First-principles data

| Formula | Space group | Theory | Volume [Å³ per atom] | measured |
|---|---|---|---|---|
| rock-salt VC | Fm-3m | MACE-MPA-0 (machine-learned potential) | 9 | volume 9.14 Å³/atom (diffraction) |
| CaTiO₃ | R3̄ | PBE | 12 | CaTiO3 (Pnma): volume 11.18 Å³/atom (diffraction) |